DFT results

PET-OMat-S (machine-learned potential) predicts that MnFe5Ga4 intermetallic (P4/mmm, tetragonal) has an elastic tensor component C44 of 108.2 GPa and a Poisson's ratio (Voigt–Reuss–Hill average) of 0.339. HSE06 gives ZrPdSi (zirconium palladium silicide) (Pnma, orthorhombic) (pressurized to 6 GPa) a theoretical band-gap energy of 0.00 eV. PBEsol gives Ni3PtPd3Al intermetallic (C2/c, monoclinic) a mean atomic volume of 13.0 Å^3/atom. PET-MAD-S 1.6 (machine-learned potential) gives tetragonal CsPbI3 a bulk modulus of 16 GPa. In experiments on CsPbI3 (orthorhombic Pnma), the bulk modulus is 27.7 GPa (298 K, synchrotron XRD). HSE06+D3 predicts that C6H6N4O2 (P-1, triclinic) (-3% equibiaxial strain in (001)) has a mean atomic volume of 9.0 Å^3/atom. When unstrained C6H6N4O2 (P-1) is measured, the volume is 9.31 Å³/atom (153 K, diffraction). r2SCAN+D3(BJ) gives C3H6N8 (P-1) (-1% biaxial strain in the (001) plane) a mean atomic volume of 8.2 Å^3/atom. Measurements on unstrained C3H6N8 (P-1) find a volume of 8.57 Å³/atom (150 K, diffraction). rev-vdW-DF2 gives Te (C2/c, monoclinic) (remark: doubtful: the gap is so narrow that the bands may be inverted) a harmonic mean of the directional hole effective masses of 0.755 mₑ. As measured, Te (P3121) has a hole mass of 0.19 m_e (density-of-states). rMS-RPBEl predicts that Ta2RuC (tantalum ruthenium carbide) (P6_3/mmc, hexagonal) (pressurized to 15 GPa) has an electronic density of states near the Fermi level (within about 0.2 eV) of 0.520 states/eV per atom.